white tin (tin) was studied in DFT-PBE, where its a-axis lattice constant equals 5.915 Å, its c-axis lattice parameter equals 3.220 Å, its mass per unit volume equals 6.999 g/cm3 and its mean nearest-neighbour distance equals 3.065 Å. Measurements on it find a = 5.83, c = 3.182 Å (β-Sn, polycrystal, matrix phase in melt-spun Sn-3.5Ag alloy, X-ray diffraction) and a density of 7.3 g/cm³ (white tin, 293 K).
Within DFT (LDA), the indium gallium aluminum nitride In4GaAlN6 (P3m1, no. 156) is found to have a volume per atom of 13.6 Å³ per atom.
rock-salt LuS (Fm-3m) was studied in DFT-PBE, where its DOS within ~0.2 eV of E_F equals 0.410 states/eV per atom and its avg. Fermi velocity v_F equals 9.541 10⁵ m/s.
Within DFT-PBE, HfGeO4 (Cmmm) (+1.5% uniaxial strain along [010], other dimensions held) is found to have a strain-induced change in total energy of 3.328 meV per atom and a uniaxial stress σ (positive in tension) of 6.628 GPa.
lonsdaleite (carbon) (P6_3/mmc, no. 194) ((10-10) in-plane biaxial strain of -4.5%, no out-of-plane cell relaxation) was studied in DFT-PBE, where its calculated bandgap equals 2.88 eV. When unstrained C (diamond II, Fd-3m) is measured, the band gap is 5.47 eV.
Within DFT-PBEsol, layered perovskite Sr2MoO4 (I4/mmm) (at 2 GPa) is found to have a volume per atom of 13.6 Å³ per atom.
Within EAM (force field), Ag2CoAl (P3m1) (at 2.5 GPa) is found to have a volume per atom of 15.2 Å³ per atom.
AlB2P2Sb (P3m1, no. 156) was studied in PET-OMat-S+D3(BJ) (machine-learned potential), where its volume per atom equals 16.5 Å³ per atom.
Within DFT (LDA), ScSnGeSbSe5 (P3m1) (+1% biaxial strain in the (0001) plane) (remark: doubtful: it includes the strain energy of another functional's geometry) is found to have a strain-induced change in total energy of 11.36 meV per atom.
Within DFT-PBE, the Co-Pd compound Co3Pd (P-6m2, no. 187) is found to have a ΔH_f of 0.08 eV atom⁻¹.
Within GW (G₀W₀@LDA), cubic strontium titanate (Pm-3m, no. 221) ((001) in-plane biaxial strain of +2%, no out-of-plane cell relaxation) is found to have a calculated minimum direct energy gap of 3.699 eV. Experiment gives unstrained SrTiO3 (cubic perovskite, Pm-3m) a smallest direct gap of 3.77 eV (single crystal, 300 K, spectroscopic ellipsometry).
Within EAM (force field), the Ni-Au compound Ni5Au3 (I4/mmm, no. 139) ((110) in-plane biaxial strain of -3%, no out-of-plane cell relaxation) is found to have a strain-induced change in total energy of 24.07 meV per atom and a ⟨σ_∥⟩ (tension positive) of -10.67 GPa.
Within DFT-PBE, the V-Pt-Pd compound V6PtPd (P4/mmm, no. 123) (+1% biaxial strain parallel to (001)) is found to have an a-axis lattice constant of 4.200 Å, a c-axis lattice parameter of 6.342 Å, a mass per unit volume of 9.011 g/cm3, a mean nearest-neighbour distance of 2.631 Å, a minimum distance from Pd to its nearest neighbors of 2.631 Å and a longest Pd bond length in the first coordination shell of 3.171 Å.
the hafnium zirconium carbide HfZrC2 (P4/mmm, no. 123) was studied in PET-MAD-S 1.6 (machine-learned potential), where its lowest zone-center optical phonon frequency (negative if imaginary) equals 164.2 cm-1.
Al4PAs2Sb (Pmm2, no. 25) (-0.5% [001] uniaxial strain) was studied in GFN1-xTB (tight binding), where its strain-induced change in total energy equals 0.085 meV per atom and its uniaxial stress σ (positive in tension) equals -0.248 GPa.
the cadmium zinc selenide CdZnSe2 (Cm, no. 8) was studied in MACE-MPA-0 (machine-learned potential), where its ΔH_f equals -0.66 eV atom⁻¹.
Mg2SnSiO6 (R3, no. 146) was studied in PBEsol+U, where its calculated minimum direct energy gap equals 3.346 eV.
the yttrium aluminum phosphide Y2AlP3 (P-6m2, no. 187) was studied in DFT-PBEsol, where its mass per unit volume equals 4.032 g/cm3, its mean nearest-neighbour distance equals 2.709 Å, its a-axis lattice constant equals 3.797 Å, its c-axis lattice parameter equals 9.821 Å and its average Al-site bond length (6 nearest neighbors) equals 2.629 Å.
Zr2Ti4NbN7 (R-3m) was studied in DFT-PBE, where its DOS within ~0.4 eV of E_F equals 0.411 states/eV per atom.
η-Hf3N2 (+1% [0001] uniaxial strain) was studied in DFT-PBE, where its volume per atom equals 14.0 Å³ per atom.
Hf2S3Se (P3m1, no. 156) was studied in PBE+D3(BJ) (remark: doubtful), where its c-axis lattice parameter equals 11.85 Å.
TaNb5C6 (R32) (at 3 GPa) was studied in BLYP, where its volume per atom equals 12.0 Å³ per atom.
Within DFT-PBEsol, TiCoZn2 (Fm-3m) (on the lattice of TiPdZn2) is found to have a DOS within ~0.2 eV of E_F of 0.625 states/eV per atom, an avg. Fermi velocity v_F of 3.246 10⁵ m/s and a largest atomic spin magnetic moment of 0.000 μ_B.
Within DFT-PBE, the Ti-Nb-Li compound TiNb3Li4 (Im-3m, no. 229) (-1% biaxial strain parallel to (111)) is found to have a DOS within ~0.2 eV of E_F of 0.522 states/eV per atom.
the Hf-Zr compound HfZr (P-6m2, no. 187) (+1% biaxial strain parallel to (0001)) was studied in PET-MAD-S 1.6 (machine-learned potential), where its lowest zone-center optical phonon frequency (negative if imaginary) equals 90.77 cm-1.
Within DFT (r2SCAN), Sr2Hf2O5Te (I422, no. 97) (at p = 4 GPa) is found to have an a-axis lattice constant of 5.785 Å, a c-axis lattice parameter of 9.639 Å, a mass per unit volume of 7.617 g/cm3, a mean nearest-neighbour distance of 2.318 Å, a minimum distance from Te to its nearest neighbors of 2.704 Å and a longest Te bond length in the first coordination shell of 3.180 Å.
Within GFN1-xTB (tight binding), Ga3PAs2 (Cm, no. 8) (-2% [010] uniaxial strain) is found to have a strain-induced change in total energy of 2.545 meV per atom and a uniaxial stress σ (positive in tension) of -1.814 GPa.
Al8C4S3O (R3m, no. 160) was studied in DFT-PBEsol, where its volume per atom equals 14.9 Å³ per atom.
Within DFT-PBEsol, the manganese zinc telluride MnZnTe2 (P-4m2, no. 115) is found to have an a-axis lattice constant of 4.281 Å, a c-axis lattice parameter of 6.190 Å, a mass per unit volume of 5.497 g/cm3 and a mean nearest-neighbour distance of 2.636 Å.
BaSrP4O12 (P2/m, no. 10) (+1.5% [100]/[010] shear strain) was studied in HSE06@PBE, where its calculated bandgap equals 7.03 eV.
Within DFT-PBEsol, GePbCSn (P3m1, no. 156) is found to have an a-axis lattice constant of 3.987 Å, a c-axis lattice parameter of 6.735 Å, a mass per unit volume of 7.354 g/cm3, a mean nearest-neighbour distance of 2.337 Å, a minimum distance from Ge to its nearest neighbors of 2.567 Å and a longest Ge bond length in the first coordination shell of 2.733 Å.
Within Buckingham (force field), TiO2(B) (C2/m) (+3.6% uniaxial strain along [001]) is found to have a volume per atom of 12.0 Å³ per atom. In the lab, unstrained TiO2 (P42/mnm) shows a volume of 10.38 Å³/atom (diffraction).